[GGA-PBEsol] ordered Zr₀.₅Ti₀.₅O₂, (100)-oriented slab, about 10 Å thick: ionization energy = 6.42 eV
[PET-OMat-S (machine-learned potential)] ordered TaWGe₀.₅Si₃.₅ (No. 44), neutral Si-site vacancy (site 2 of 7), 24-atom cell, from the pure elements: defect formation enthalpy ΔHf = 2.63 eV
[GGA-PBEsol] barium dioxide (No. 71), neutral O-site vacancy, under -1.6% of biaxial strain in the (100) plane, 24-atom cell, O-rich: defect formation enthalpy ΔHf = 0.79 eV
[GGA-PBE] Ga2Al2C3 (R-3m), (11-20) surface, 8.4 Å film: surface energy = 1.54 J/m^2
[GGA-PBEsol] zinc monoselenide, neutral Zn-site vacancy, 32-atom cell, Se-rich: defect formation enthalpy ΔHf = 1.87 eV
[PBE+D3(BJ)] TiSnS₂Te₂ (No. 156) (remark: doubtful): DOS within ~0.4 eV of EF = 0.541 states/eV per atom
[SevenNet-l3i5 (machine-learned potential)] RhCo (P-6m2), (11-20) surface, 7.9 Å film: surface energy = 2.00 J/m^2
[MACE-MPA-0 (machine-learned potential)] ordered GaSb₀.₅P₀.₅ (No. 115): volume per atom = 25.0 A^3/atom
[PBE+D3] SrPbGeO₄ (No. 19), O-site N (site 1 of 4), 1 in 16: net spin magnetic moment per cell = 1 μB, largest local magnetic moment (spin contribution) = 0.855 μB
[r²SCAN] NbWSe4, sheet (remark: doubtful: a reported test of magnetic order or of stability may not show what is said of it): calculated energy band gap = 0.00 eV
[GGA-PBE] calcite-type VBO3 (R-3c): DOS within ~0.4 eV of EF = 0.441 states/eV per atom, spin polarization near EF = 100 %, highest Γ-point phonon frequency of the simulation cell = 1154 1/cm
[MACE-MPA-0+D3(BJ) (machine-learned potential)] BaSrHfTiO6 (Pmmm): heat of formation = -3.47 eV per atom
[GGA-PBEsol] ScCuS2 (P3m1), neutral Sc vacancy, 36-atom cell, from the pure elements (remark: doubtful: it includes the strain energy of another functional's geometry): defect formation enthalpy ΔHf = 6.81 eV
[GGA-PBE] ordered Si₀.₅Ge₁.₅COS (No. 1): ΔE_mix vs. Cc Ge₂COS and Cc Si₂COS = -11.20 meV per atom
[PBE+D3(BJ)] ordered W₀.₅Mo₀.₅Se₁.₅Te₀.₅ (No. 10): volume per atom = 20.9 A^3/atom
[LDA (VWN)] tetragonal titanium(II) hydride(101) surface, 10.2 Å film: calculated energy band gap = 0.00 eV; vs expt.: bulk TiH2 (phase not stated): band gap = 0 eV (a metal, no gap)
[LAK] SnSi5Ge5C (Pm): DOS within ~0.4 eV of EF = 0.080 states/eV per atom
[PBE+D3(BJ)] NiAs-type SnCu(101̄0) surface, 7.1 Å film (remark: doubtful): DOS within ~0.2 eV of EF = 0.606 states/eV per atom
[GGA-PBEsol] MoFePt₂ (No. 123): elastic constant C12 = 87.17 GPa, elastic constant C13 = 180.9 GPa, elastic constant C33 = 405.2 GPa, elastic constant C44 = 156.8 GPa, largest local magnetic moment (spin contribution) = 2.905 μB, Poisson's ratio (Voigt–Reuss–Hill average) = 0.274
[r2SCAN+rVV10] MnAlO₃ (No. 2): largest local magnetic moment (spin contribution) = 3.182 μB
[MACE-MPA-0 (machine-learned potential)] sodium metagermanate (No. 36): volume per atom = 14.5 A^3/atom; vs expt.: volume = 13.83 Å³/atom (diffraction)
[GGA-PBEsol] NbVC (P21/m), (010) surface, 6.0 Å film: surface energy = 3.37 J/m^2
[rev-vdW-DF2] CdI2-type anhydrous magnesium chloride, two-dimensional crystal, 4 layers: electron effective mass m* = 0.36 m0
[DFT-LDA] gallium(III) antimonide: heat of formation = -0.12 eV per atom; vs expt.: formation enthalpy = -41.9 kJ/mol
[HSEsol] InGaAlAs₃(112̄0) surface (No. 156), 6.2 Å film: calculated minimum vertical band gap = 1.162 eV
[GGA-PBE] ZrTa₄C₅(010) surface (No. 71), 6.8 Å film: work function φ = 3.36 eV; vs expt.: Ta0.8Zr0.2C (alloy): work function = 4.01 eV (polycrystal, 1800 K, effective work function for A = 120 A/cm2/K2, vacuum hot-pressed, thermionic emission)
[GGA-PBE] Pt₂B(101̄0) surface (No. 194), 7.6 Å film (remark: doubtful: the cells may differ in a second way, such as a distortion that only some of them made, so their differences needn't come from the stated change): DOS within ~0.2 eV of EF = 0.442 states/eV per atom
[DFT-LDA] Fe3Ni (Cmmm): net magnetization = 2.04 Bohr magnetons per atom
[HSE06@PBE] wurtzite zinc telluride(101̄0) surface, 15.1 Å film: calculated minimum vertical band gap = 2.290 eV; vs expt.: ZnTe (P63mc): band gap = 2.3 eV (nanostructure, micro-photoluminescence of single nanowires at room temperature)
[HSE06@PBE] Ba₂HfO₄(001) surface (No. 139), 6.8 Å film: calculated minimum vertical band gap = 3.929 eV
[HSE06@PBE] ordered Mg₀.₂₅Zn₀.₇₅O (No. 8): calculated minimum vertical band gap = 3.129 eV; vs expt.: Mg0.25Zn0.75O (alloy, wurtzite, P63mc): band gap = 3.8 eV (film, 300 K, optical absorption)
[DFT-LDA] Sc₂GaN₃(001) surface (No. 139), 6.6 Å film: CBM depth below vacuum = 2.97 eV